r2SCAN gives Cs$_2$HgGeSe$_4$ (I$\bar{4}$2m, #121) (-1.2% uniaxial deformation along [110]) (remark: without LO-TO splitting) a top zone-centre optical mode of 266 cm^-1.

PET-OMat-S (machine-learned potential) gives NbVAu$_2$ (P4/mmm, #123) a lowest optical-branch frequency at the BZ center (negative for an imaginary mode) of 66.89 cm^-1.

HSE06 predicts that BaPdCuGa (R3m, #160) has a formation enthalpy of -0.54 eV/atom.

PBEsol predicts that SbNbO4 (I41/a) has a V/N of 12.5 Å³/atom. When SbNbO4 (Pna21) is measured, the volume is 13.47 Å³/atom (diffraction).

HSE06 gives RbCsSc$_2$Se$_4$ (P$\bar{6}$m2, #187) a computed minimum vertical band gap of 3.045 eV.

PET-OMat-S (machine-learned potential) gives LiBaAgVSe4 (I-4) (remark: without LO-TO splitting) a top zone-centre optical mode of 316 cm^-1.

TM gives SrCu3O4 (Cmmm) a computed energy band gap of 0.00 eV.

PBEsol gives 2H-CuAlO2 (P63/mmc) (remark: without LO-TO splitting) a top zone-centre optical mode of 837 cm^-1. Measurements on CuAlO2 (delafossite, R-3m) find a highest zone-centre phonon of 767 cm⁻¹ (powder, Raman spectroscopy).

HSE06 gives Pt (P6$_3$/mmc, #194) (remark: doubtful: it includes the strain energy of another functional's geometry) an energy relative to fcc of 40.26 meV atom⁻¹.

PBEsol predicts that HfTiSi$_2$O$_8$ (I$\bar{4}$m2, #119) has an ω$_{max}$(Γ) of the simulation cell of 1055 cm^-1 and a mixing energy relative to HfSiO$_4$ and TiSiO$_4$ in the I41/amd structure of 15.77 meV atom⁻¹.

r²SCAN+D3(BJ)-ATM gives KNbO3 (R-3) a V/N of 15.0 Å³/atom. Experiment gives KNbO3 (P4mm) a volume of 12.98 Å³/atom (diffraction).

HSE06 gives In2Ga3AlN6 (P3m1) a computed energy band gap of 1.84 eV.